Simulation summary

PBEsol run on InGa2As3 (Pm), neutral As-on-Ga antisite (site 1 of 4), 24-atom cell, from the pure elements finished: formation energy E_f = 1.70 eV
LAK run on RbF (Fm-3m, cubic), (001) slab, 10.9 Å film finished: E_vac − E_VBM = 6.11 eV
revPBE+D3 run on Al3PAs2 (P3m1, trigonal), neutral arsenic vacancy (site 2 of 2), 54-atom cell, from the pure elements (remark: doubtful: it includes the strain energy of another functional's geometry) finished: formation energy E_f = 4.10 eV
GLLB-SC run on ordered GeS0.5Se0.5 (P21/m, monoclinic), 2D sheet, 2 layers finished: calculated bandgap energy = 1.95 eV; vs lab value: bulk GeS0.5Se0.5 (alloy, Pnma): band gap = 1.28 eV (optical absorption)
PBE run on ordered YSc0.5Al0.5N2 (I4/mmm, tetragonal) finished: bulk modulus K = 173 GPa
r²SCAN run on ZrMoS4 (P-6m2), Nb substituting for Mo, 25% Nb finished: near-Fermi-level density of states (DOS, window half-width ≈ 0.4 eV) = 0.258 states/eV per atom
PBEsol run on TiTaC2 (R-3m, rhombohedral), boron at the carbon position, 1 in 14 finished: energy of substitution = 0.50 eV
MACE-MPA-0 (machine-learned potential) run on ordered Hf0.5Zr0.5S2 (I-4m2, tetragonal), (100) slab, 5.1 Å film finished: surface energy per unit area = 0.21 J/m2
PBE run on NaCuO2 (C2/m, monoclinic), (010) slab, 8.3 Å film finished: mean nearest-neighbor separation = 1.876 angstrom, slab thickness d between the centres of the outermost atoms = 7.277 angstrom, minimum distance between any two atoms = 1.434 angstrom
r²SCAN run on AuSb2 (Pa-3, cubic), silver at the gold position, 1 in 8 finished: energy of substitution = 0.58 eV
LDA+U run on SrCaPbTiO6 (I-4) finished: me* = 0.41 m0
PBEsol run on pyrite PdSe2, (010) slab, 12.5 Å film finished: mean nearest-neighbor separation = 2.459 angstrom, slab thickness d between the centres of the outermost atoms = 10.83 angstrom, minimum distance between any two atoms = 2.399 angstrom